First-principles data

Formula; Symmetry; System; Theory; Remark; Result; experimental value
Zr2SrBaO6; Pmm2; uniaxially strained by +2.4% along [001]; HSE06@PBE; -; calculated lowest direct band-gap energy E_dir 5.650 eV; -
NiZrGe2Si2; C2; -; GGA-PBEsol; -; calculated energy gap 0.00 eV; -
Pt5Ge2Si3; P4/mmm; -; SevenNet-0 (machine-learned potential); doubtful: it relaxed to a cell whose proportions differ from the given one's by over 8%; ΔH_f -0.35 eV/atom; -
Ni2Ir3RuSi3; P3m1; uniaxially strained by -2% along [0001]; r2SCAN+rVV10; -; D(E) averaged from about 0.2 eV below to about 0.2 eV above E_F 0.653 states/eV per atom; -
MoNb2ZrN4; Cm; (100) plane strained biaxially by +1%; r2SCAN meta-GGA; -; "longest center-to-vertex distance in the Zr coordination polyhedron 2.324 angstrom; strain perpendicular to the (100) plane -0.569 %"; -
MgZnO2; P-3m1; -2.4% uniaxial strain along [11-20]; rigid-ion Morse (force field); -; lowest optical-branch frequency at the BZ center (negative for an imaginary mode) 89.33 1/cm; -
GaIn2ScO6; R3; -; r2SCAN+D3(BJ); -; ΔH_f -2.40 eV/atom; -
Cs4BiTaCl12; P-3m1; -; PET-MAD-S 1.6+D3(BJ) (machine-learned potential); -; "G_H 7.52 GPa; E_VRH 18.58 GPa; elastic stiffness c11 23.83 GPa; elastic stiffness c12 7.46 GPa; elastic stiffness c13 5.83 GPa; elastic stiffness c33 20.04 GPa"; -
IrVSb; Pbca; -; GGA-PBE; -; total magnetic moment per atom 0.00 Bohr magnetons per atom; -
Al4Ni2Mo3; C222; -; rev-vdW-DF2; -; D(E) averaged from about 0.2 eV below to about 0.2 eV above E_F 0.808 states/eV per atom; -
Li4Cl3Br; Cmmm; uniaxially strained by -1% along [100]; PET-OMAD-S (machine-learned potential); -; "E_strained − E_unstrained 0.298 meV per atom; uniaxial tensile stress (negative in compression) -0.559 GPa"; -
Ti2SrPbO6; Amm2; -; revPBE; -; calculated lowest direct band-gap energy E_dir 2.549 eV; -
zinc metavanadate; C2; uniaxially strained by +0.5% along [001]; GGA-PBEsol; doubtful; hole eff. mass (directional harmonic avg.) 2.893 m₀; -
Al5C3N; P63/mmc; uniaxially strained by +1% along [0001]; GGA-PBEsol; -; ε_s 19.8; -
CuAl; P-6m2; uniaxially strained by -2% along [1-100]; r2SCAN meta-GGA; -; calculated energy gap 0.00 eV; unstrained CuAl (C2/m): band gap 0 eV (metallic, no gap)
wurtzite AlP; P63mc; on the lattice of GaP; rev-vdW-DF2; -; calculated energy gap 1.95 eV; unstrained AlP (zincblende, F-43m): band gap 2.45 eV (298 K, indirect)
Si7Ge4Sn3; Cm; -; GFN1-xTB (tight binding); -; bulk modulus B 75 GPa; -
anatase-type zirconium oxide; -; +2% (001) biaxial strain, out-of-plane dimension fixed; r2SCAN meta-GGA; -; ε_s 18.4; unstrained ZrO2 (phase not stated): static permittivity 25 (approximate value)
barium titanium oxide; Pm-3m; in the unit cell of SrTiO3; GGA-PBEsol; -; bulk modulus B 240 GPa; unstrained BaTiO3 (cubic perovskite, Pm-3m): bulk modulus 200 GPa
YV2CoH6; Amm2; on the lattice of ScV2CoH6; r2SCAN+rVV10; -; calculated energy gap 0.00 eV; -
CsCl-type lithium auride; Pm-3m; -; PBE+D3; doubtful; Fermi velocity averaged over the Fermi surface 8.482 10⁵ m/s; -
Ba2AlSbO6; P4/mmm; -; r2SCAN+D3(BJ)-ATM; -; calculated lowest direct band-gap energy E_dir 1.554 eV; -
PdCoGe; P4/nmm; -; GGA-PBEsol; -; total magnetic moment per atom 0.16 Bohr magnetons per atom; -
Li2IrIn; F-43m; -; GGA-PBEsol; -; lowest optical-branch frequency at the BZ center (negative for an imaginary mode) 151.9 1/cm; -
Al3P2As; P3m1; -; GGA-PBEsol; -; "lowest optical-branch frequency at the BZ center (negative for an imaginary mode) 74.86 1/cm; average ε_∞ 8.703"; -
molybdic oxide; -; atomically thin sheet, +1.5% equibiaxial in-plane strain; PBE+SOC; -; hole eff. mass (directional harmonic avg.) 1.216 m₀; -
Ga5P2As3; Cm; -; HSE06@PBE; -; calculated energy gap 1.81 eV; GaAs0.6P0.4 (alloy, F-43m): band gap 1.91 eV (300 K)
FeCuSrO3; P2/m; -; rigid-ion Morse (force field); doubtful: it relaxed to a cell whose proportions differ from the given one's by over 8%; V/N 13.2 Å³ per atom; -
InAg2Mg; Fm-3m; -; GGA-PBE; -; "D(E) averaged from about 0.2 eV below to about 0.2 eV above E_F 0.209 states/eV per atom; Fermi velocity averaged over the Fermi surface 14.26 10⁵ m/s"; -
thallium monoselenide; F-43m; -; GGA-PBE; -; "mass density 6.134 g/cc; avg. NN distance r_NN 2.921 angstrom; a-axis lattice constant 6.745 angstrom; minimum nearest-neighbour distance for Tl 2.921 angstrom"; TlSe (tetragonal, I4/mcm): density 8.15 g/cm³
Ni2PtPdO4; C2/m; (100) plane strained biaxially by -1.2%; DFT-LDA; -; "longest center-to-vertex distance in the Pd coordination polyhedron 1.972 angstrom; strain perpendicular to the (100) plane 0.702 %"; -
In2Cu3ScO6; C2/m; -2.25% strain along [100], no Poisson relaxation; GGA-PBE; -; "avg. NN distance r_NN 1.908 angstrom; shortest Cu nearest-neighbour distance 1.818 angstrom; longest center-to-vertex distance in the Cu coordination polyhedron 1.827 angstrom"; -